Task: estimate the r²SCAN result for Nb₅Bi₂Na₇O₂₁ [R3].
Answer: volume 12 Å³ per atom

Q: What does r²SCAN give for Ga₅Ce₃O₁₂ [Ia3̄d]?
A: The volume is 12 Å³ per atom.

Q: What does r²SCAN give for ZnMo₂B₂ [P4/mbm]?
A: The volume is 11 Å³ per atom.

Task: estimate the r²SCAN result for NiWP₈ [P3̄1c].
Answer: volume 15 Å³ per atom

Task: estimate the HSE result for PbBi6O4(PO4)4 [P-1].
Answer: volume 14 Å³ per atom
As measured, it has a volume of 13.73 Å³/atom (diffraction).

Task: estimate the r²SCAN result for SiO2 [Ia-3d].
Answer: volume 17 Å³ per atom
Experiment gives SiO2 (P3221) a volume of 12.57 Å³/atom (diffraction).

Q: What does r²SCAN give for CaGeO3 [I41/a]?
A: The volume is 12 Å³ per atom.
When CaGeO3 (Pnma) is measured, the volume is 10.32 Å³/atom (diffraction).

Q: What does DFT-LDA give for Hf15NbGe16 [Cm]?
A: The volume is 17 Å³ per atom.